Computed values

Formula, Space group, expt., Method, Volume [Å3/atom]
Ba4ZnCd3O4Se4, Pm, -, r²SCAN, 24.1
rock salt ScP, -, volume = 18.74 Å³/atom (diffraction), GGA-PBEsol, 18.1
AlIn2BN4, Cm, -, PET-OMat-S (machine-learned potential), 11.8
Sc4Pd3PtSb4, P-43m, -, MACE-MPA-0 (machine-learned potential), 21.5
MgO, Fm-3m, volume = 9.34 Å³/atom (diffraction), revTPSS, 9.4
In2PAs, Pmn21, -, GGA-PBEsol, 26.8
2H-TaS2, P6_3/mmc, volume = 19.18 Å³/atom (diffraction), vdW-DF-C09, 18.4
Ni3N, P6_322, -, GGA-PBE, 9.9
SiGeO4, C222_1, -, MACE-MPA-0+D3(BJ) (machine-learned potential), 14.4
GeSb2Te4, R3m, -, rev-vdW-DF2, 31.2
R8 Ge, -, "Ge (Fd-3m): volume = 22.64 Å³/atom (298 K, diffraction)", GGA-PBEsol, 20.6
Y3AgAu2Mg3, Amm2, -, GGA-PBEsol, 22.0
Ti2GaAl, Pmmm, -, PET-OMAD-S (machine-learned potential), 15.4
NbMoCo4, F-43m, -, MACE-MPA-0 (machine-learned potential), 12.4
Sn3Hf3S6TeSe5, P31m, -, PBE+D3(BJ), 24.2
Mg2SnGeO6, Cm, -, SevenNet-l3i5 (machine-learned potential), 12.2
Na2Li4CdCl8, I4/mmm, -, PBEsol+D3(BJ), 19.0
Ga3AlP4, Pmm2, -, PET-OMat-S (machine-learned potential), 20.9
Na2Be2O3, P21/c, -, MACE-MPA-0+D3(BJ) (machine-learned potential), 9.0
SnSiGe2, Cm, -, GFN1-xTB (tight binding), 25.2
TaW3Mo, Fmm2, -, GGA-PBEsol, 15.9
Li2PdO2, Immm, volume = 10.41 Å³/atom (diffraction), MACE-MPA-0+D3(BJ) (machine-learned potential), 10.4
tetragonal WSi2, I4/mmm, volume = 13.48 Å³/atom (diffraction), GGA-PBE, 13.7
W2Te3S, Cm, -, r²SCAN+rVV10, 24.5
Mn9Ag2IrN3, P-3m1, -, GGA-PBE, 12.5
Mg6ZnCd3O10, Pm, -, SevenNet-0 (machine-learned potential), 10.9
Co, Cmcm, "Co (Fm-3m): volume = 11.13 Å³/atom (291 K, diffraction)", GGA-PBE, 10.8
InAl2GaPAs3, Pm, -, r²SCAN, 23.4
SrCa4La3, Im-3m, -, GGA-PBEsol, 39.1
HfTiN2, P-6m2, -, LDA, 10.2
ZrRuO4, I4_1md, -, GGA-PBEsol, 11.5
Si6CGe5, Cm, -, GGA-PBE, 19.7